{"formula": "Cd3SSe2", "sg": "P3m1", "xc": "TPSS", "average electron effective mass [mₑ]": 0.10}
{"formula": "CO2", "sg": "C2/c", "case": "at 1.5 GPa", "xc": "r²SCAN+D3(BJ)", "remark": "doubtful", "c-axis lattice parameter [angstrom]": 4.849, "(V − V_0)/V_0 [%]": -12.76}
{"formula": "CrNi4", "sg": "I4/m", "xc": "MEAM (force field)", "VRH shear modulus G [GPa]": 79.49, "VRH Young's modulus [GPa]": 208.9, "elastic stiffness c11 [GPa]": 271.9, "elastic stiffness c12 [GPa]": 131.5, "elastic stiffness c13 [GPa]": 157.5, "elastic stiffness c33 [GPa]": 245.1}
{"formula": "lutetium monoselenide (LuSe)", "sg": "P63/mmc", "xc": "DFT (PBEsol)", "electronic DOS in a window of about ±0.2 eV centered on the Fermi energy [states/eV per atom]": 0.294}
{"formula": "CaLa3Pt2Si2", "sg": "P-1", "xc": "r2SCAN meta-GGA", "D_calc [g/cm^3]": 7.324, "average nearest-neighbor distance [angstrom]": 2.794, "lattice parameter a [angstrom]": 7.323, "length of lattice vector b [angstrom]": 7.338, "c-axis lattice parameter [angstrom]": 8.633}
{"formula": "AlGaN2", "sg": "P-3m1", "xc": "r2SCAN meta-GGA", "D_calc [g/cm^3]": 5.871, "average nearest-neighbor distance [angstrom]": 2.059, "lattice parameter a [angstrom]": 2.920, "c-axis lattice parameter [angstrom]": 14.33, "mean bond length between the Al site and its 6 nearest neighbours [angstrom]": 2.043}
{"formula": "Ge3Ta2", "sg": "C2/m", "xc": "PET-OMat-S (machine-learned potential)", "enthalpy of formation [eV atom⁻¹]": -0.11}
{"formula": "FeGa3Ir4La2", "sg": "P-4m2", "xc": "PET-OMat-S (machine-learned potential)", "remark": "not the ground state", "volume [A^3/atom]": 19.0}
{"formula": "3R-CuO2Sc", "case": "+3% (0001) biaxial strain", "xc": "rigid-ion Morse (force field)", "volume [A^3/atom]": 13.4, "experiment": "unstrained CuO2Sc (R-3m): volume 12.75 Å³/atom (diffraction)"}
{"formula": "AuCu2GaS4", "sg": "I-42m", "xc": "MS-PBEl", "reflectance R at λ = 589 nm [%]": 3.262, "refractive index n (λ = 589 nm)": 1.335, "589 nm extinction coefficient": 0.260, "refractive index n (λ = 193 nm)": 2.147, "193 nm extinction coefficient": 1.425}
{"formula": "CaPt3Si2", "sg": "P6/mmm", "xc": "DFT (PBEsol)", "volume [A^3/atom]": 16.7}
{"formula": "W3Ti2Si2C7", "sg": "R3m", "case": "at 1.5 GPa", "xc": "r2SCAN meta-GGA", "(V − V_0)/V_0 [%]": -0.678}
{"formula": "InLa2NSc", "sg": "P4/mmm", "xc": "DFT (PBEsol)", "lowest ω_opt(Γ) (< 0 if imaginary) [1/cm]": 71.68}
{"formula": "Li5OP", "sg": "P4/mmm", "xc": "DFT (PBEsol)", "volume [A^3/atom]": 11.0}
{"formula": "Sc4GaN5", "sg": "I-4m2", "xc": "HSE12", "calculated E_g (direct) [eV]": 3.838}
{"formula": "CsNa2Sb", "sg": "R-3m", "xc": "DFT (PBEsol)", "remark": "without LO-TO splitting", "maximum zone-center phonon frequency (no LO-TO splitting) [1/cm]": 177}
{"formula": "AgCoNiRh", "sg": "Cmm2", "xc": "PET-OMat-S (machine-learned potential)", "volume [A^3/atom]": 13.7}
{"formula": "Li2ZnGeO4", "sg": "I-42m", "xc": "SevenNet-l3i5 (machine-learned potential)", "enthalpy of formation [eV atom⁻¹]": -1.86}
{"formula": "argentous fluoride (AgF)", "case": "two-dimensional crystal, in-plane strain: -2%, biaxial", "xc": "HSE06 hybrid DFT", "calculated band-gap energy [eV]": 1.48}
{"formula": "SSe2Sn4Te", "sg": "P4/mmm", "xc": "SG4", "VRH shear modulus G [GPa]": 27.94, "VRH Young's modulus [GPa]": 71.74, "elastic stiffness c11 [GPa]": 91.12, "elastic stiffness c12 [GPa]": 63.47, "elastic stiffness c13 [GPa]": 9.39, "elastic stiffness c33 [GPa]": 151.2}
{"formula": "AlAuSe4Si", "sg": "I-4", "xc": "HSE06 hybrid DFT", "calculated band-gap energy [eV]": 2.23}
{"formula": "CF4", "sg": "C2/c", "case": "at 8 GPa", "xc": "r²SCAN+D3(BJ)", "remark": "without LO-TO splitting", "maximum zone-center phonon frequency (no LO-TO splitting) [1/cm]": 1325}
{"formula": "Fe2PdNi5", "sg": "Pbam", "xc": "r2SCAN meta-GGA", "calculated band-gap energy [eV]": 0.00}
{"formula": "V3FeN", "sg": "Cmcm", "xc": "DFT (PBEsol)", "enthalpy of formation [eV atom⁻¹]": -0.69}
{"formula": "Al2P2Sr", "sg": "P63/mmc", "xc": "PBEsol+D3(BJ)", "volume [A^3/atom]": 21.8}
{"formula": "Co3PdPt", "sg": "R3m", "case": "ferromagnetic", "xc": "r2SCAN meta-GGA", "net magnetization [Bohr magnetons per atom]": 1.26}
{"formula": "CsHPb", "sg": "P21/m", "xc": "PET-MAD-S 1.6 (machine-learned potential)", "B_0 [GPa]": 10}
{"formula": "simple hexagonal elemental silicon", "xc": "HSE06 hybrid DFT", "calculated band-gap energy [eV]": 0.00, "experiment": "Si (diamond cubic, Fd-3m): band gap 1.1 eV"}
{"formula": "YPt2Ge2", "sg": "P4/nmm", "xc": "PET-OMat-S (machine-learned potential)", "remark": "doubtful: it relaxed to a cell whose proportions differ from the given one's by over 8%", "lowest ω_opt(Γ) (< 0 if imaginary) [1/cm]": 46.30}
{"formula": "C2N2Se2Sn", "sg": "P-1", "case": "P = 2 GPa", "xc": "vdW-DF", "remark": "doubtful", "m_h* (harmonic average over directions) [mₑ]": 0.582}
{"formula": "2H-SSeW", "sg": "P63mc", "xc": "rev-vdW-DF2", "enthalpy of formation [eV atom⁻¹]": -0.75}
{"formula": "MnN2O8Sr2", "sg": "C2/m", "xc": "DFT (PBEsol)", "max. atomic spin moment m_s [Bohr magnetons]": 3.907}